At the DFT-HSE06 level, LiTlTiF6 in P312 (+3% biaxial strain in the (0001) plane) shows a unit-cell parameter a of 5.433 Å, a cell length c of 5.950 Å, a calculated density of 4.074 g/cc, a mean nearest-neighbour (NN) spacing of 2.011 Å, a min. Tl–1NN distance of 2.852 Å and a maximum distance from Tl to its first-shell neighbors of 2.852 Å.

According to DFT-r2SCAN, triclinic MgMn2NbO6 in P1 has a net magnetization of 0.10 Bohr magnetons per atom.

At the DFT-PBEsol level, trigonal Si4CGe3 in P3m1 shows an enthalpy of formation of 0.28 eV per atom.

At the v2-sregTM level, hexagonal Zr4O2SbS in P-6m2 (+0.75% shear strain between [0001] and [1-100]) shows a calculated energy band gap of 0.00 eV.

According to DFT-PBEsol, hexagonal niobium monosulfide (NbS) in P-6m2 (-2% biaxial strain in the (10-10) plane) has an average volume per atom of 14.8 Å³ per atom. In the lab, unstrained NbS (P-6m2) shows a volume of 15.55 Å³/atom (diffraction).

According to PET-MAD-S 1.6+D3(BJ) (machine-learned potential), triclinic C10H8Br2Cl2N2Pd in P-1 (at 2 GPa) (remark: without LO-TO splitting) has a highest-frequency Γ mode without LO–TO splitting of 3245 cm^-1.

According to DFT-r2SCAN, tetragonal Ta3Ag2 in I4/mmm has an enthalpy of formation of 0.15 eV per atom.

According to B1WC, triclinic ReTe2Cl12 in P-1 (+2.4% uniaxial strain along [001]) has a max. atomic spin moment m_s of 2.406 μ_B.

According to DFT-PBEsol, cubic TaCo2 in Fd-3m (+1.5% biaxial strain in the (001) plane, other dimensions held) has a net magnetization of 0.22 Bohr magnetons per atom.

At the DFT-PBEsol level, monoclinic Sr2CaSn3O9 in Pm shows a calculated energy band gap of 2.17 eV.

According to optPBE-vdW, triclinic Sn4SiCGe4 in P1 (+0.5% biaxial strain in the (001) plane) has an average volume per atom of 25.2 Å³ per atom.

According to DFT-HSE06, trigonal Cs2NaMnH6 in P-3m1 (-1.5% biaxial strain in the (0001) plane) has a max. atomic spin moment m_s of 2.142 μ_B.

At the DFT-PBEsol level, trigonal BaHfSb2O8 in P-3m1 shows an absorption index k at 193 nm of 0.870.

According to GAM, monoclinic LaY2Co4Ga2 in C2/m (+2.25% uniaxial strain along [001]) has a density of states within about 0.2 eV of the Fermi energy of 1.053 states/eV per atom, a spin polarization near the Fermi level of -37.59 % and a max. atomic spin moment m_s of 1.368 μ_B.

According to OFR2, cubic Pd3PtCu4 in Im-3m has a density of states within about 0.4 eV of the Fermi energy of 1.140 states/eV per atom.

At the DFT-PBEsol level, Au3Pd in I4/mmm shows an average volume per atom of 16.3 Å³ per atom.

According to DFT-PBEsol, Mg4NiPtS8 in C2/m (-0.8% uniaxial strain along [100]) (remark: doubtful: the average over energy may be far from the value at the Fermi level itself, and can even change the other way) has a density of states within about 0.4 eV of the Fermi energy of 0.370 states/eV per atom.

According to SevenNet-l3i5 (machine-learned potential), rhombohedral La2FeNiO6 in R-3 has an average volume per atom of 12.1 Å³ per atom.

According to r2SCAN+rVV10, tetragonal Ti2RuNi2Al5 in P4/mmm has an average volume per atom of 13.8 Å³ per atom.

At the DFT-r2SCAN level, tetragonal Pd5AuIn4 in P4/mmm (+1% biaxial strain in the (100) plane) shows a cell length c of 16.30 Å, a calculated density of 11.40 g/cc, a mean nearest-neighbour (NN) spacing of 2.807 Å, a min. Pd–1NN distance of 2.759 Å, a maximum distance from Pd to its first-shell neighbors of 3.321 Å and a relative change in the (100) interplanar spacing of -1.579 %.

According to DFT-r2SCAN, hexagonal Mn3Sn in P6_3/mmc (+1.2% shear strain between [0001] and [1-100]) has a net magnetization of 2.80 Bohr magnetons per atom.

At the DFT-r2SCAN level, Ga2AlN3 in Cm (Cm order with 39% unlike pairs) shows an enthalpy of formation of -1.01 eV per atom.

At the DFT-r2SCAN level, CsFeI3 in P63/mmc (no spin) (remark: doubtful: two programs disagree under PBEsol) shows a relative energy vs. the run started from ferromagnetic order of 1354 meV per Fe atom.

According to PBEsol+SOC, tetragonal GdMnTiSn2 in I-4m2 (remark: not the ground state; doubtful) has a density of states within about 0.2 eV of the Fermi energy of 0.730 states/eV per atom, a max. atomic spin moment m_s of 6.697 μ_B and a maximum magnitude of the site-projected orbital moment of 0.084 μ_B.